Calculated properties

When CsH2Rb [P4/mmm] is calculated with SCAN, the calculated band gap is 2.4 eV. When In3S6Sb3SeTe2 [Cm] is calculated with PBE+D3(BJ), the mean Te–neighbor distance (3 nearest neighbors) is 2.884 Å and the mean S–neighbor distance (3 nearest neighbors) is 2.695 Å. When a Ga-on-Si substitution (GaSi) (site 2 of 3) in C4NbSi3 [P3m1] (1/12 substitution) is calculated with DFT (PBE) (remark: doubtful: the average over energy may be far from the value at the Fermi level itself, and can even change the other way), the N(E) within ~0.4 eV of EF is 0.239 states/eV per atom. When a (100) film of MoO2 (about 9 Å thick) is calculated with PW91 (remark: doubtful), the work function Φ is 4.7 eV. When a neutral Cl antisite on the Br site (ClBr) in BrClK2 [P4/mmm] (pure-element reservoirs, 32-atom supercell) is calculated with DFT (PBEsol), the formation enthalpy is -0.3 eV. We ran DFT (PBE) on Cs4SnS4 [P-43m] and found that its calculated band gap is 2.4 eV. When the (1 0 0) face of CoFe [Cmmm] (t_film = 5.6 Å) is calculated with DFT (PBEsol), the work function Φ is 4.3 eV. We ran DFT (PBE) on the (010) surface of Mg4CdO5 [Immm] (4.4 Å film) and found that its E_vac − E_VBM is 5.1 eV. We ran DFT-LDA on a sheet of GeSb2Te4 [R3m] (1 layer) and found that its calculated band gap is 0.3 eV. When the (1 0 0) face of Br2CsLi [P4/nmm] (t_film = 10.5 Å) is calculated with DFT (PBE), the electron affinity χ is 1.8 eV. When the (11-20) face of Si5Sn [P3m1] (5.9 Å layer with hydrogen surface passivation) is calculated with HSEsol, the calculated band gap is 2.1 eV. We ran HSE06@PBE on perovskite potassium magnesium trifluoride and found that its calculated max. energy gap near EF is 9.501 eV and its calculated highest occupied to lowest unoccupied eigenvalue gap is 9.501 eV. As measured, Co3S2Sn2 (R-3m) has an ordered moment of 0.3 μB (rhombohedral shandite, for Co, earlier transport measurements as cited). When shandite Co3S2Sn2 is calculated with WC, the largest local magnetic moment (spin contribution) is 0.353 μB. When a nanosheet of HfS8Sn2Zr [Pm] (2L) is calculated with DFT-LDA, the electron affinity χ is 5.6 eV. When a Ge-on-Sb substitution (GeSb) in AlAsGaSb [Pmm2] (-3% (001) epitaxial strain ({001} in tetragonal indexing), dopant fraction 1/8) is calculated with DFT-LDA, the calculated highest occupied to lowest unoccupied eigenvalue gap is 0.000 eV. We ran DFT-LDA on MoVSe4 [P-6m2] and found that its N(E) within ~0.4 eV of EF is 0.335 states/eV per atom, its spin polarization near EF is -15.31 % and its largest local magnetic moment (spin contribution) is 0.919 μB. In the lab, La4Pb3 (I-43d) shows a = 9.819 Å (diffraction). When La4Pb3 [I-43d] is calculated with DFT (PBEsol), the a-axis length is 9.764 Å, the theoretical density is 8.401 g cm⁻³, the average nearest-neighbor distance is 3.250 Å and the mean Pb–neighbor distance (8 nearest neighbors) is 3.383 Å. We ran LAK on the (1 1 0) face of cubic double perovskite BYNO (t_film = 12.0 Å) (remark: doubtful: it includes the strain energy of another functional's geometry) and found that its surface formation energy is 1.4 J/m². When the (1 0 0) face of CoFeNi [I4mm] (t_film = 3.7 Å) is calculated with DFT-LDA (remark: doubtful: it includes the strain energy of another functional's geometry), the surface formation energy is 3.4 J/m². We ran revPBE on the (110) surface of B2 ScCu [Pm-3m] (13.8 Å film) and found that its N(E) within ~0.2 eV of EF is 0.889 states/eV per atom. We ran PBE+D3(BJ) on Al2SSe [P63mc] and found that its formation energy is -0.8 eV/atom. When the (11-20) face of NiPd [R-3m] (t_film = 6.7 Å) is calculated with DFT (PBE), the calculated band gap is 0.0 eV. When CdMgO3Zn [P3m1] is calculated with DFT (PBEsol), the lowest zone-centre optic mode frequency (negative when imaginary) is 103.8 1/cm. When a neutral vacancy on the Li sublattice (VLi) (next to 6 Cl) in BrCl4Li5 [I4/mmm] (pure-element reservoirs, 50-atom supercell) is calculated with DFT (PBEsol), the formation enthalpy is 4.7 eV.